DFT results

* MgO2Sn (Pmc21, orthorhombic): GGA-PBEsol calculated bandgap 1.15 eV
* ScPb2NbO6 (P4/mmm): HSE calculated bandgap 2.36 eV [measured: ScPb2NbO6 (alloy, Pm-3m): band gap = 3.2 eV (optical absorption edge)]
* AlIn4Sb5 (R3m, rhombohedral): rev-vdW-DF2 calculated bandgap 0.00 eV
* SSe7Ti4 (P3m1, trigonal): r²SCAN+rVV10 calculated bandgap 0.00 eV
* O8Sn3Zn2 (P63mc, hexagonal), (0001) plane strained biaxially by -2%: GGA-PBEsol calculated bandgap 1.48 eV
* C2SiTi (P3m1, trigonal): GGA-PBEsol calculated bandgap 1.09 eV
* Ga2PAs (P-4m2), on the lattice of In2PAs: HSE calculated bandgap 0.00 eV [measured: unstrained Ga2PAs (alloy, F-43m): band gap = 2.0 eV (300 K)]
* CoNiPt2Si4 (Pm, monoclinic): GGA-PBEsol calculated bandgap 0.00 eV
* S3SeSn2 (Ima2, orthorhombic), (001) plane strained biaxially by +2%: HSE06@PBE calculated bandgap 1.38 eV
* As3W2 (C2/m, monoclinic), +0.8% strain applied along the [100] axis: GGA-PBE calculated bandgap 0.00 eV [measured: unstrained As3W2 (C2/m): band gap = 0 eV (metallic, no gap)]
* cesium chloride (F-43m, cubic): HSE06@PBE calculated bandgap 5.65 eV [measured: CsCl (CsCl type, Pm-3m): band gap = 8.3 eV (mostly low-temperature values)]
* HgMn (P4/mmm), on the lattice of PtMn: BLYP calculated bandgap 0.00 eV [measured: unstrained HgMn (Pm-3m): band gap = 0 eV (metallic, no gap)]
* Mo2STe3, 2D form: HSE calculated bandgap 1.61 eV
* WMoS4 (P-6m2): rVV10 calculated bandgap 0.85 eV [measured: WMoS4 (alloy, P63/mmc): band gap = 1.4 eV (photoluminescence at ambient conditions)]
* aluminum chloride (Pm-3m, cubic): PBE+D3(BJ) calculated bandgap 0.56 eV
* titanium disulfide, 2D form: PW91 (remark: doubtful: the gap is so narrow that the bands may be crossed or inverted) calculated bandgap 0.11 eV